{"compound": "tungsten ditelluride", "system": "2D sheet", "method": "HSE06@PBE", "electron affinity [eV]": 3.40}
{"compound": "Hf2NbCr2N5", "space_group": "R3m", "system": "-1% biaxial strain in the (0001) plane", "method": "LDA", "maximum site-projected spin moment [Bohr magnetons]": 1.842, "avg. in-plane stress (+ = tension) [GPa]": -5.021}
{"compound": "tetragonal barium ruthenium oxide (Ba3Ru2O7)", "space_group": "I4/mmm, no. 139", "method": "PBEsol", "remark": "doubtful", "magnetic moment [Bohr magnetons per atom]": 0.20}
{"compound": "molybdenum disulphide", "system": "2D sheet, on the lattice of MoSe2", "method": "HSE06", "ionization potential (IP) [eV]": 6.16}
{"compound": "tetragonal strontium cobalt vanadium oxide (Sr2CoVO6)", "space_group": "P4/mmm, no. 123", "system": "at 4 GPa", "method": "PBEsol", "lattice parameter a [Å]": 3.785, "c-axis length [Å]": 7.471, "ρ [g/cm3]": 5.913, "mean nearest-neighbor separation [Å]": 2.014, "average distance from the Co site to its 6 nearest neighbors [Å]": 1.898}
{"compound": "rhombohedral gallium phosphide", "space_group": "R-3m, no. 166", "system": "-0.5% biaxial strain in the (11-20) plane", "measured": "unstrained GaP (F-43m): electronic permittivity 9.11; unstrained GaP (sphalerite, F-43m): refractive index 3.37", "method": "r2SCAN", "wavenumber of the lowest-lying optical phonon at the Brillouin zone centre (negative if imaginary) [cm^-1]": 75.62, "average high-frequency dielectric constant": 10.92, "n_avg (long-wavelength limit, mean over directions)": 3.305}
{"compound": "rhombohedral magnesium zinc oxide (MgZnO2)", "space_group": "R-3m, no. 166", "method": "PET-OMAD-S (machine-learned potential)", "volume per atom [A^3/atom]": 9.5}
{"compound": "monoclinic zinc indium aluminum oxide (Zn2InAl3O8)", "space_group": "Cm, no. 8", "system": "-1.5% biaxial strain in the (100) plane", "method": "PBE", "remark": "doubtful", "directionally averaged hole effective mass (harmonic mean) [mₑ]": 1.984}
{"compound": "tetragonal cadmium zinc mercury telluride (CdZnHg2Te4)", "space_group": "P-42m, no. 111", "system": "+1% uniaxial strain along [001]", "method": "PBEsol", "wavenumber of the lowest-lying optical phonon at the Brillouin zone centre (negative if imaginary) [cm^-1]": 18.54}
{"compound": "trigonal Mo2SeTe7W2", "space_group": "P3m1, no. 156", "method": "rev-vdW-DF2", "electron effective mass m* [mₑ]": 0.56}
{"compound": "orthorhombic Ge9Si", "space_group": "Imm2, no. 44", "method": "PET-OMat-S (machine-learned potential)", "volume per atom [A^3/atom]": 23.5}
{"compound": "monoclinic indium gallium aluminum nitride (InGaAl2N4)", "space_group": "Pm, no. 6", "system": "+0.75% uniaxial strain along [100]", "method": "HSE06@PBE", "calculated band gap [eV]": 2.80}